First-principles data

With PET-OMAD-S+D3(BJ) (machine-learned potential), we obtain for trigonal AgScSe2 in P3m1 a volume of 22.0 Å³ per atom.

Calculations on YSc2In3N6 in Cm with DFT-PBEsol yield a formation energy per atom of -0.89 eV/atom.

Calculations on tetragonal Y5NiSe4 in I4/m (under biaxial strain of +2.4% in the (001) plane) with MACE-MPA-0 (machine-learned potential) yield a volume of 25.2 Å³ per atom.

Measurements on unstrained C5FeO5 (C2/c) find a volume of 16.01 Å³/atom (diffraction). With rVV10, we obtain for C5FeO5 in C2/c (+2% biaxial strain in the (001) plane) a volume of 15.5 Å³ per atom.